Simulation summary

r2SCAN with spin–orbit coupling run on In3AsSe3 in Pmn21, no. 31, holes (remark: The undoped crystal's own electrons and holes change the coefficient by 10 μV/K or more up to 10¹⁸ per cm³ at 600 K and up to 10¹⁹ at 900 K, and the second set's often at heavier doping and lower temperature too. Those values, of which some even have their sign reversed, hang on the gap, and on giving electrons and holes the same relaxation time. r2SCAN usually makes a gap too narrow. HSE06 gives these bands a gap of 1.01 eV) finished: (PF/τ)_max (300 K) = 8.0 ×10¹⁰ W/(m K² s), (PF/τ)_max (600 K) = 15 ×10¹⁰ W/(m K² s), (PF/τ)_max (900 K) = 21 ×10¹⁰ W/(m K² s)
r2SCAN run on huntite-type GdAl3(BO3)4 finished: theoretical VBM–CBM gap = 4.5 eV; vs experimental value: optical gap = 7.08 eV (UV transmission cut-off edge)
r2SCAN run on Ti2AlC in R3m, no. 160 finished: plasma energy ħω_p along a = 4.3 eV, c-axis plasma frequency = 1.4 eV
r2SCAN+rVV10 run on Nb3Cl8 in P-3m1, no. 164 finished: enthalpy of formation = -1.7 eV/atom; vs experimental value: formation enthalpy = -1610 kJ/mol (Nb3Cl8 type)
PBEsol with spin–orbit coupling run on mitrofanovite Pt3Te4 in R-3m finished: resistivity ρ at 300 K = 17 μΩ-cm; vs experimental value: resistivity = 26 μΩ cm (trigonal layered mitrofanovite, single crystal, in the basal plane, 295 K, four-point probe)
r2SCAN run on MoSi2-type Zr2Pd finished: superconducting gap parameter Δ = 0.045 meV, London penetration length = 51 nm, superconducting coherence length = 1700 nm, phonon-enhanced Sommerfeld coefficient = 6.0 mJ/(K² mol of formula units), DOS at E_F summed over both spin channels = 0.60 per eV per atom, ω_p = 4.6 eV
r2SCAN run on CoSi3P3 in P21 (remark: signs depend on the cell's orientation) finished: Pockels coefficient r61 = 0.06 pm/V, Pockels coefficient r32 = 0.05 pm/V
r2SCAN run on RbLiZn2O3 in P42/mnm, no. 136 finished: theoretical VBM–CBM gap = 2.5 eV